DFT results

S3Br, sheet / HSE06@PBE / calculated band gap: 0.81 eV
NiSnBr₄, two-dimensional (2D) nanosheet, lattice parameters set to CoNiBr₄ values / vdW-DF-cx / net magnetic moment: 0.32 μB/atom
WZrO₅ in I4mm / GGA-PBEsol / lattice constant a: 5.298 Å / lattice constant c: 9.717 Å / density: 4.323 g/cm³ / mean distance to the nearest neighbour: 1.871 Å / shortest distance from Zr to its first shell of neighbours: 2.013 Å / longest distance from Zr to its first shell of neighbours: 2.022 Å
In4PSb3 in Pmm2 / PET-MAD-S 1.6 (machine-learned potential) / lowest optical phonon at the zone centre (negative if imaginary): 42.70 cm⁻¹
L11 CuPt in R-3m / GGA-PBEsol / density of states within about 0.2 eV of the Fermi level: 0.418 states/eV per atom / mean Fermi velocity: 7.453 10⁵ m/s
fluorite-type CoSi2 in Fm-3m, at 6 GPa / PET-OMat-S (machine-learned potential) (remark: without LO-TO splitting) / highest zone-center phonon frequency: 357 cm-1
AlIn₂As₂Sb in Imm2 / CHGNet 0.3.0 (machine-learned potential) (remark: without LO-TO splitting) / highest zone-center phonon frequency: 264 cm-1
ordered SnS₀.₁₂₅Te₀.₈₇₅ in Pmmm, (100) biaxial strain, ε = -3% / GGA-PBEsol / volume: 28.8 Å³/atom
SnGeSb4Te8, sheet / HSE06@PBE (remark: doubtful) / ionization energy: 5.21 eV
MnGeS2 in C2/m / GGA-PBE / mean distance from the Ge site to its 6 nearest neighbours: 2.714 Å
rhombohedral aluminium carbide, (0001) biaxial strain, ε = -0.8% / PW91 / hole mass (harmonic mean over directions): 0.736 m_e / energy relative to the unstrained cell: 2.026 meV/atom / mean in-plane stress, positive in tension: -3.490 GPa
VHf₂Sc in Pmm2 / PET-OMat-S (machine-learned potential) / lowest optical phonon at the zone centre (negative if imaginary): 55.78 cm⁻¹
Ru₃Re in P6₃/mmc, (101̄0) biaxial strain, ε = +0.75% / GGA-PBEsol / density of states within about 0.2 eV of the Fermi level: 0.709 states/eV per atom / energy relative to the unstrained cell: 3.428 meV/atom / mean in-plane stress, positive in tension: 5.523 GPa
simple cubic barium bismuthate, relaxed from the R32 structure / GGA-PBE / volume: 17.7 Å³/atom; vs experiment: BaBiO3 (C2/m): volume 16.42 Å³/atom (diffraction)
SiTiN2 in R-3m / SevenNet-l3i5 (machine-learned potential) / lowest optical phonon at the zone centre (negative if imaginary): 235.3 cm⁻¹
Sn₆Cu₅Au in P3̄m1, ε_[0001] = -1.5%, uniaxial / PET-OMat-S (machine-learned potential) / volume: 20.0 Å³/atom